How well do first-principles methods describe CeIr2Ge2 (P4/nmm)?

### Volume
| source | value | notes |
|---|---|---|
| DFT (LDA) | 17.42 Å³/atom | calculated |
| DFT-r2SCAN | 18.24 Å³/atom | calculated |
| DFT-PBEsol | 17.79 Å³/atom | calculated |
| DFT-PBE | 18.45 Å³/atom | calculated |
| SevenNet-l3i5 (machine-learned potential) | 18.46 Å³/atom | calculated |
| experiment | 18.14 Å³/atom | diffraction |

### Lattice constant a
| source | value | notes |
|---|---|---|
| DFT-PBEsol | 4.205 Å | calculated |
| experiment | 4.24 Å | diffraction |
| experiment | 4.246 Å | CaBe2Ge2 type |

### Lattice constant c
| source | value | notes |
|---|---|---|
| DFT-PBEsol | 10.06 Å | calculated |
| experiment | 10.09 Å | diffraction |